First-principles data

* tetragonal ordered Ga0.2Al0.8Sb0.4As0.6 [I-4m2]: MACE-MPA-0 (machine-learned potential) volume 25.7 Å³/atom
* orthorhombic platinum ditelluride (PtTe2) [Pnma]: r2SCAN+D3(BJ) volume 24.9 Å³/atom; vs observed: PtTe2 (P-3m1): volume = 24.43 Å³/atom (diffraction)
* Zn4Cu3 [I4/mmm], -3% uniaxial strain along [110]: r2SCAN volume 12.6 Å³/atom
* tetragonal GaIn2Sc4N7 [I4mm]: r2SCAN volume 11.6 Å³/atom
* monoclinic germanium dioxide (GeO2) [P2_1/c]: CHGNet 0.3.0+D3(BJ) (machine-learned potential) volume 16.9 Å³/atom; vs observed: GeO2 (P42/mnm): volume = 9.20 Å³/atom (diffraction)
* monoclinic carbon tetrabromide (CBr4) [C2/c]: HSE06+D3 volume 33.7 Å³/atom
* monoclinic CdSn5Te6 [C2/m], uniaxially strained by +2% along [010]: r2SCAN volume 31.8 Å³/atom
* tetragonal ordered Si0.3Ge0.7 [I-4m2], uniaxially strained by +0.8% along [100]: GFN1-xTB (tight binding) volume 23.6 Å³/atom
* tetragonal ordered Ni3Si0.5Ge0.5 [P4/mmm], uniaxially strained by +1% along [100]: r2SCAN volume 10.8 Å³/atom
* orthorhombic Al6Ru2Nb [Fmmm]: PET-OMat-S (machine-learned potential) volume 15.0 Å³/atom
* orthorhombic Hf3BN2 [Immm]: PET-OMAD-S (machine-learned potential) volume 12.1 Å³/atom
* tetragonal Zn3Se2Te [I-4m2], uniaxially strained by +3% along [100]: LAK volume 26.2 Å³/atom
* monoclinic sodium octafluorotantalate (Na3TaF8) [C2/c], biaxially strained by -1% in the (100) plane: PBEsol volume 12.3 Å³/atom; vs observed: unstrained Na3TaF8 (C2/c): volume = 12.28 Å³/atom (153 K, diffraction)
* chalcopyrite silver aluminum sulfide, biaxially strained by +2% in the (100) plane: PBEsol+D3 volume 20.7 Å³/atom; vs observed: unstrained AgAlS2 (I-42d): volume = 20.80 Å³/atom (diffraction)
* CrVO4-type PVO4, parallel spin configuration: PBEsol volume 10.6 Å³/atom; vs observed: PVO4 (Cmcm): volume = 10.65 Å³/atom (diffraction)
* cubic RhTlCs2Cl6 [Fm-3m]: rSCAN volume 30.2 Å³/atom
* tetragonal GaCu2AuS4 [I-42m], biaxially strained by -2% in the (001) plane: r2SCAN volume 18.9 Å³/atom
* C18Br2F10N2S2 [P21/c]: r2SCAN+D3(BJ)-ATM volume 14.1 Å³/atom; vs observed: volume = 14.10 Å³/atom (110 K, diffraction)
* tetragonal IrLaGe3 [I4mm]: optB88-vdW volume 20.7 Å³/atom
* rhombohedral Co4Ir3 [R3m]: PBEsol volume 12.3 Å³/atom
* rhombohedral RhSrBaGe [R3m]: r2SCAN volume 35.2 Å³/atom
* Pt4NiCu5 [P4/mmm], -1% biaxial strain in the (001) plane: EAM (force field) (remark: doubtful: it relaxed to a cell whose proportions differ from the given one's by over 8%) volume 12.4 Å³/atom
* rhombohedral HgFeLa2O6 [R-3], R-3 configuration, 57% heteroatomic pairs: PET-OMat-S (machine-learned potential) volume 14.1 Å³/atom
* orthorhombic ScHOSe [Cmc2_1]: r2SCAN+D3(BJ) volume 16.9 Å³/atom